Computed values

Within OFR2, CeN (Fm-3m) is found to have a length of lattice vector a of 5.027 angstrom. In experiments on it, a = 5.018 Å (pure and stoichiometric).
orthorhombic BaEu₂ZnO₅ (Pnma, #62) was studied in PBE0, where its local spin moment on Eu equals 5.90 μB.
Within PET-OMat (a learned potential that was trained on PBE), at its own relaxed structure and not DFT's, layered perovskite Sr₂TiO₄ is found to have a mean atomic volume of 13.9 Å3/atom. In experiments on it, the volume is 13.58 Å³/atom (diffraction).
Within vdW-DF3-opt2, cubic Ni₃S₄ (Fd-3m, #227) is found to have a magnetization M of 0.00 μB/atom.
Within r²SCAN+D4, 1T-CrTe2 (P-3m1) is found to have a mean atomic volume of 26.1 Å3/atom.
Within revTPSS, chalcopyrite CuFeS₂ is found to have an enthalpy of formation of -0.23 eV/atom. In the lab, it shows a formation enthalpy of -190.4 kJ/mol (tetragonal, 298 K).
orthorhombic NaNO₂ (Imm2, #44) was studied in PBE, where its mean atomic volume equals 14.1 Å3/atom. Experiment gives it a volume of 13.83 Å³/atom (diffraction).
Within MS2, HoPO4 (I41/amd) (remark: without LO-TO splitting) is found to have a maximum zone-center phonon frequency (no LO-TO splitting) of 1054 1/cm. In the lab, it shows a highest zone-centre phonon of 1057 cm⁻¹ (Raman).
Within vdW-DF2, orthorhombic NaIn(TeO₃)₂ (Pbca, #61) is found to have an enthalpy of formation of -1.47 eV/atom.
Within G0W0@r²SCAN, cubic Y2O3 (Ia-3) (on the r2SCAN structure) is found to have a calculated band gap Eg of 6.21 eV. When it is measured, the band gap is 5.6 eV (approximate).
wurtzite BeO was studied in r²SCAN+D3, where its isotropic modulus of rigidity equals 169 GPa, its effective isotropic Young modulus Y equals 408 GPa, its polycrystalline Poisson's ratio ν equals 0.204, its C11 equals 470 GPa, its C12 equals 129 GPa and its C13 equals 89.1 GPa. Experiment gives it a shear modulus of 161.8 GPa (polycrystal, 298 K), a Young's modulus of 386 GPa (α, 99.5% BeO ceramic), a Poisson's ratio of 0.201 (isotropic average of measured elastic constants), a C11 of 460.6 GPa (single crystal, 300 K), a C12 of 126.5 GPa (bromellite, single crystal) and a C13 of 88.48 GPa (single crystal).
CoGa2O4 (Imma) was studied in r²SCAN, where its mean atomic volume equals 10.3 Å3/atom.
C15 ZrMo₂ (Fd-3m, #227) was studied in HSE06, where its C33 equals 286 GPa, its C44 equals 76.1 GPa and its C66 equals 76.1 GPa.
Within revPBE+D3, scheelite-type BaWO₄ (remark: the highest polar mode's) is found to have a νTO(Γ) of 788 1/cm.
Within r²SCAN+rVV10, zinc-blende CuCl is found to have a mean atomic volume of 18.9 Å3/atom. As measured, CuCl (F-43m) has a volume of 19.90 Å³/atom (diffraction).
cubic HoRh (Pm-3m, #221) was studied in r²SCANh (remark: 4f moments left out), where its local spin moment on Rh equals 0.00 μB.
orthorhombic LiClO₄ (Pnma, #62) was studied in PET-OMat (a learned potential that was trained on PBE), at its own relaxed structure and not DFT's, where its enthalpy of formation equals -0.54 eV/atom. In experiments on it, the formation enthalpy is -368.6 kJ/mol.
rock-salt RbI (Fm-3m, #225) was studied in PBE, where its isotropic modulus of rigidity equals 4.84 GPa, its effective isotropic Young modulus Y equals 12.4 GPa, its polycrystalline Poisson's ratio ν equals 0.280, its C11 equals 21.8 GPa, its C12 equals 3.2 GPa and its C13 equals 3.2 GPa. In the lab, RbI (Fm-3m) shows a shear modulus of 5 GPa, a Young's modulus of 13.04 GPa (NaCl structure, polycrystal, 298 K, Voigt-Reuss-Hill average of single-crystal constants, from single-crystal elastic constants), a Poisson's ratio of 0.304 (rock salt, 295 K, Hill average of measured single-crystal constants, ultrasonic pulse), a C11 of 25.6 GPa (single crystal, 298 K, adiabatic) and a C12 of 3.82 GPa (cubic, single crystal, 300 K).
filled skutterudite CeFe₄P₁₂ (at the r2SCAN geometry) was studied in LC-ωPBE, where its calculated band gap Eg equals 5.00 eV. In experiments on CeFe4P12 (Im-3), the optical gap is 0.23 eV (filled skutterudite, optical).
Within rev-vdW-DF2, Cs₃Bi₂Br₉ perovskite is found to have a mean atomic volume of 38.2 Å3/atom. Measurements on it find a volume of 38.79 Å³/atom (diffraction).
triclinic Ba₂B₁₀O₁₇ (P-1, #2) was studied in r²SCAN, where its mean atomic volume equals 10.8 Å3/atom. When Ba2B10O17 (P-1) is measured, the volume is 10.64 Å³/atom (296 K, diffraction).
Within BLYP, β-RuP4 (P-1) is found to have an enthalpy of formation of -0.36 eV/atom.
Within G0W0@r²SCAN+U, tetragonal VMoO₅ (P4/n, #85) (at the r2SCAN+U+rVV10 geometry) is found to have a calculated band gap Eg of 2.71 eV. As measured, it has an optical gap of 0.9 eV (direct allowed extrapolation, lower of two edges, photoacoustic spectroscopy).
Within vdW-DF2, perovskite KNiF3 (Pm-3m) is found to have a length of lattice vector a of 4.105 angstrom. Experimentally, KNiF3 (Pm-3m) has a = 4.013 Å (E2_1 (perovskite type)).